DFT results

Q: What does optB88-vdW give for hexagonal Pd₂InSb in P6̄m2?
A: The DOS near E_F (about ±0.2 eV) is 0.571 states/eV per atom and the ⟨v_F⟩ is 6.479 10⁵ m/s.

Q: What does PBEsol give for B2 AuZn?
A: The DOS near E_F (about ±0.2 eV) is 0.233 states/eV per atom, the ⟨v_F⟩ is 15.22 10⁵ m/s, the Hill shear modulus is 24.02 GPa, the Hill Young's modulus E_H is 68.23 GPa, the elastic stiffness constant C11 is 149.7 GPa and the elastic stiffness constant C12 is 139.4 GPa.
Experiment gives it a C11 of 147.4 GPa (single crystal, experiment) and a C12 of 133.9 GPa (single crystal, experiment).

Q: What does AM05 give for hcp Re ((0001) biaxial strain, ε_∥ = +2.4%, ε_⊥ = 0)?
A: The DOS near E_F (about ±0.2 eV) is 0.881 states/eV per atom, the Drude plasma energy ħω_p averaged over directions is 7.236 eV, the ab-plane unscreened plasma frequency is 6.662 eV, the intraband plasma frequency ω_p (E ∥ c) is 8.265 eV, the product of resistivity and electron mean free path, averaged over directions is 5.939 10⁻¹⁶ Ω m² and the resistivity–mean free path product in the basal plane is 6.898 10⁻¹⁶ Ω m².

Task: estimate the r2SCAN+SOC result for trigonal In₂CuAg in P3m1.
Answer: DOS near E_F (about ±0.2 eV) 0.336 states/eV per atom

Task: estimate the LDA+SOC result for tetragonal W₂Nb in I4/mmm.
Answer: DOS near E_F (about ±0.2 eV) 0.397 states/eV per atom and ⟨v_F⟩ 7.860 10⁵ m/s

Q: What does PBEsol give for B2 AgMg (at 10 GPa)?
A: The DOS near E_F (about ±0.2 eV) is 0.266 states/eV per atom, the ⟨v_F⟩ is 13.09 10⁵ m/s, the Drude plasma energy ħω_p averaged over directions is 8.811 eV and the product of resistivity and electron mean free path, averaged over directions is 8.675 10⁻¹⁶ Ω m².

Q: What does WC give for AlCoCu2 in P4mm?
A: The DOS near E_F (about ±0.2 eV) is 0.532 states/eV per atom, the ⟨v_F⟩ is 3.463 10⁵ m/s and the largest local magnetic moment (spin contribution) is 0.028 Bohr magnetons.

Q: What does PBEsol give for Heusler InAu₂Y?
A: The DOS near E_F (about ±0.2 eV) is 0.413 states/eV per atom, the ⟨v_F⟩ is 8.357 10⁵ m/s, the Hill shear modulus is 26.53 GPa, the Hill Young's modulus E_H is 73.50 GPa, the elastic stiffness constant C11 is 126.0 GPa and the elastic stiffness constant C12 is 96.71 GPa.

Q: What does PBEsol give for trigonal SnAg in P3̄m1 (at the lattice parameters of AgAl) (remark: doubtful)?
A: The DOS near E_F (about ±0.2 eV) is 0.385 states/eV per atom and the ⟨v_F⟩ is 9.777 10⁵ m/s.

Task: estimate the LDA (VWN) result for ScZnSb in F-43m.
Answer: DOS near E_F (about ±0.2 eV) 0.739 states/eV per atom and ⟨v_F⟩ 4.788 10⁵ m/s

Task: estimate the PBE result for trigonal TaWN₂ in P3m1.
Answer: DOS near E_F (about ±0.2 eV) 0.758 states/eV per atom and ⟨v_F⟩ 2.587 10⁵ m/s

Q: What does LDA give for hexagonal Cu₂La in P6/mmm (uniaxially strained by +2.4% along [0001])?
A: The DOS near E_F (about ±0.2 eV) is 0.583 states/eV per atom, the ⟨v_F⟩ is 5.611 10⁵ m/s, the energy difference ΔE with respect to the unstrained lattice is 2.007 meV/atom and the uniaxial stress σ (positive in tension) is 1.292 GPa.

Task: estimate the PW91 result for trigonal TaMoC₂ in P3̄m1.
Answer: DOS near E_F (about ±0.2 eV) 0.571 states/eV per atom and ⟨v_F⟩ 3.896 10⁵ m/s

Task: estimate the r2SCAN result for body-centered cubic Mo (sheared by +3% between the [001] and [110] axes).
Answer: DOS near E_F (about ±0.2 eV) 0.566 states/eV per atom, ⟨v_F⟩ 8.266 10⁵ m/s, Drude plasma energy ħω_p averaged over directions 8.646 eV, product of resistivity and electron mean free path, averaged over directions 6.257 10⁻¹⁶ Ω m² and tangential stress 3.295 GPa
Experimentally, Mo (Im-3m) has a product of resistivity and mean free path of 7.7 10⁻¹⁶ Ω m² (film, 295 K, by Fuchs' model, Fuchs-Sondheimer fit of resistivity against thickness). Experimentally, unstrained Mo (Im-3m) has a plasma energy of 7.5 eV.

Task: estimate the PBEsol result for fcc Ir (sheared by +6.75% between the [001] and [110] axes).
Answer: DOS near E_F (about ±0.2 eV) 0.925 states/eV per atom, ⟨v_F⟩ 7.732 10⁵ m/s, Drude plasma energy ħω_p averaged over directions 10.75 eV, product of resistivity and electron mean free path, averaged over directions 3.648 10⁻¹⁶ Ω m², energy difference ΔE with respect to the unstrained lattice 58.56 meV/atom and tangential stress 19.56 GPa
In experiments on Ir (Fm-3m), the product of resistivity and mean free path is 3.8 10⁻¹⁶ Ω m² (film, 295 K, by Fuchs' model, Fuchs-Sondheimer fit of resistivity against thickness).

Task: estimate the PBE result for tetragonal BeTa₂ in I4/mcm.
Answer: DOS near E_F (about ±0.2 eV) 0.689 states/eV per atom

Task: estimate the PBE result for TiAu in P4/nmm (on the lattice of TiCu).
Answer: DOS near E_F (about ±0.2 eV) 0.439 states/eV per atom and ⟨v_F⟩ 4.942 10⁵ m/s

Task: estimate the PBEsol result for TaWMoP3 in P3m1.
Answer: DOS near E_F (about ±0.2 eV) 0.429 states/eV per atom, Hill shear modulus 139.1 GPa, Hill Young's modulus E_H 348.6 GPa, elastic stiffness constant C11 344.1 GPa, elastic stiffness constant C12 138.5 GPa and elastic stiffness constant C13 178.7 GPa

Q: What does PBE give for rhombohedral Sc₂C in R3̄m?
A: The DOS near E_F (about ±0.2 eV) is 0.803 states/eV per atom and the ⟨v_F⟩ is 1.871 10⁵ m/s.

Task: estimate the PBEsol result for fluorite-type Sn₂Pt.
Answer: DOS near E_F (about ±0.2 eV) 0.338 states/eV per atom, ⟨v_F⟩ 9.037 10⁵ m/s, Drude plasma energy ħω_p averaged over directions 5.894 eV and product of resistivity and electron mean free path, averaged over directions 13.86 10⁻¹⁶ Ω m²

Q: What does PBE give for trigonal IrRu₂ in P3̄m1?
A: The DOS near E_F (about ±0.2 eV) is 0.948 states/eV per atom and the ⟨v_F⟩ is 5.714 10⁵ m/s.

Task: estimate the PBE result for fluorite-type NbH₂ (uniaxially strained by -1.2% along [001]).
Answer: DOS near E_F (about ±0.2 eV) 0.324 states/eV per atom and ⟨v_F⟩ 5.510 10⁵ m/s

Q: What does LDA give for AlB2-type MgB₂ in P6/mmm?
A: The DOS near E_F (about ±0.2 eV) is 0.235 states/eV per atom and the ⟨v_F⟩ is 8.356 10⁵ m/s.

Task: estimate the r2SCAN result for hcp Ag in P6₃/mmc.
Answer: DOS near E_F (about ±0.2 eV) 0.265 states/eV per atom

Q: What does PBEsol give for tetragonal AlRu₂Ti in P4/mmm?
A: The DOS near E_F (about ±0.2 eV) is 0.603 states/eV per atom, the ⟨v_F⟩ is 4.254 10⁵ m/s, the Drude plasma energy ħω_p averaged over directions is 5.272 eV, the ab-plane unscreened plasma frequency is 4.717 eV, the intraband plasma frequency ω_p (E ∥ c) is 6.234 eV and the product of resistivity and electron mean free path, averaged over directions is 9.478 10⁻¹⁶ Ω m².

Q: What does PBE give for tetragonal TaHfC₂ in P4/nmm (at the lattice parameters of HfZrC₂) (remark: doubtful)?
A: The DOS near E_F (about ±0.2 eV) is 0.305 states/eV per atom.

Task: estimate the PBEsol result for rhombohedral MoNbTaC₂ in R3m.
Answer: DOS near E_F (about ±0.2 eV) 0.511 states/eV per atom, Hill shear modulus 149.6 GPa, Hill Young's modulus E_H 382.9 GPa, elastic stiffness constant C11 502.9 GPa, elastic stiffness constant C12 146.1 GPa and elastic stiffness constant C13 208.3 GPa

Q: What does PBEsol give for V in Im-3m (-1% biaxial strain in the (001) plane)?
A: The DOS near E_F (about ±0.2 eV) is 1.691 states/eV per atom, the ⟨v_F⟩ is 4.121 10⁵ m/s, the Drude plasma energy ħω_p averaged over directions is 8.473 eV, the ab-plane unscreened plasma frequency is 8.511 eV, the intraband plasma frequency ω_p (E ∥ c) is 8.396 eV and the product of resistivity and electron mean free path, averaged over directions is 3.355 10⁻¹⁶ Ω m².
Experiment gives unstrained V (Im-3m) a plasma energy of 5.29 eV (from infrared Drude fit, optical), a plasma energy of 4.9 eV (295 K, Drude fit) and a plasma energy of 5.16 eV (Drude fit by eye to infrared optical constants).

Task: estimate the PBEsol result for MgPtSb in F-43m (on the lattice of YPtSb).
Answer: DOS near E_F (about ±0.2 eV) 0.433 states/eV per atom and ⟨v_F⟩ 7.519 10⁵ m/s

Task: estimate the PBEsol result for β-Sn in I4₁/amd.
Answer: DOS near E_F (about ±0.2 eV) 0.471 states/eV per atom, ⟨v_F⟩ 12.85 10⁵ m/s, elastic stiffness constant C11 63.81 GPa, elastic stiffness constant C12 73.61 GPa, elastic stiffness constant C13 33.58 GPa and elastic stiffness constant C33 96.57 GPa
When Sn (I41/amd) is measured, the C11 is 75.29 GPa (white tin, single crystal, 288 K), the C12 is 59.9 GPa (β (body-centered tetragonal)), the C13 is 37.4 GPa (β, 301 K) and the C33 is 88.4 GPa (β-Sn (white), 300 K).

Q: What does PBEsol give for Ir2CS in P63/mmc?
A: The DOS near E_F (about ±0.2 eV) is 0.528 states/eV per atom.

Task: estimate the LAK result for trigonal GaInSbP₃ in P3m1.
Answer: DOS near E_F (about ±0.2 eV) 0.132 states/eV per atom